Calculated properties

Ca2ZrTiO6 (Amm2) was studied in PBEsol, where its cell volume per atom equals 12.9 Å³/atom.
Hf5ZrN6 (P-6m2) was studied in SevenNet-0 (machine-learned potential), where its cell volume per atom equals 11.8 Å³/atom.
Within MACE-MPA-0 (machine-learned potential), Ti2PdCoSi4 (Pm) is found to have a cell volume per atom of 14.6 Å³/atom.
CrB-type calcium monosilicide (Cmcm, no. 63) was studied in PBE, where its cell volume per atom equals 23.7 Å³/atom. When it is measured, the volume is 24.22 Å³/atom (diffraction).
wurtzite GaN (P63mc) (+1.2% biaxial strain in the (11-20) plane) was studied in PBE, where its cell volume per atom equals 12.4 Å³/atom. Experimentally, unstrained GaN (P63mc) has a volume of 11.52 Å³/atom (diffraction).
Within EAM (force field), Cu₃Au₅ (I4/mmm, no. 139) is found to have a cell volume per atom of 14.6 Å³/atom.
t-lanthanum niobate was studied in PET-OMAD-S (machine-learned potential), where its cell volume per atom equals 14.2 Å³/atom. When LaNbO4 (C2/c) is measured, the volume is 13.95 Å³/atom (diffraction).
Within PBEsol, Hf₂ZrNbO₈ (Pmm2, no. 25) is found to have a cell volume per atom of 10.7 Å³/atom.